Simulation summary

Experimentally, PbTiO3 (P4mm) has a volume of 12.67 Å³/atom (158 K, diffraction). tetragonal lead titanium oxide was studied in PET-OMat-S (machine-learned potential), where its V/N equals 14 Å³/atom.

Zn8S7Se (space group P3m1) was studied in MACE-MPA-0 (machine-learned potential), where its V/N equals 21 Å³/atom.

Within PBE, SnOS (space group P2_13) (remark: doubtful) is found to have a V/N of 16 Å³/atom.

As measured, SiO2 (P3121) has a volume of 12.58 Å³/atom (diffraction). Within LDA, SiO2 (space group I-42d) is found to have a V/N of 15 Å³/atom.

Within PBE, ScZrCo2In (space group Cmmm) (at 7.5 GPa) is found to have a V/N of 16 Å³/atom.

WGeSiO6 (space group P2) was studied in r²SCAN, where its V/N equals 16 Å³/atom.

ScTl2GaSe4 (space group P2/m) was studied in PET-OMat-S (machine-learned potential), where its V/N equals 26 Å³/atom.

Sr2ZrTiO6 (space group P4/mmm) (at 5 GPa) was studied in LDA, where its V/N equals 12 Å³/atom.

Within PBE, Ta5NbC2N4 (space group Cm) (uniaxially strained by +3% along [001]) is found to have a V/N of 12 Å³/atom.

Fe2GaN3 (space group Imm2) ((100) plane strained biaxially by -1.2%) was studied in PBE, where its V/N equals 10 Å³/atom.

In the lab, unstrained NiAs2 (Pnnm) shows a volume of 16.29 Å³/atom (diffraction). Within MACE-MPA-0 (machine-learned potential), rammelsbergite (nickel diarsenide) (space group Pnnm) ((001) plane strained biaxially by +1.6%) is found to have a V/N of 17 Å³/atom.

Within MACE-MPA-0 (machine-learned potential), NbMoPt2 (space group Pm) (+1% biaxial strain in the (001) plane) is found to have a V/N of 16 Å³/atom.

VNbCN (space group P3m1) ((0001) plane strained biaxially by +3%) was studied in SCAN, where its V/N equals 10 Å³/atom.

LuF3 (lutetium trifluoride) (space group P-3m1) (at 4 GPa) was studied in PBEsol (remark: doubtful), where its V/N equals 13 Å³/atom.

Within SevenNet-l3i5 (machine-learned potential), Cs2Pt3S2Se2 (space group Fmm2) (uniaxially strained by -1.5% along [100]) is found to have a V/N of 30 Å³/atom.

In4C2Ge (space group R3m) (at 3 GPa) was studied in PBE, where its V/N equals 20 Å³/atom.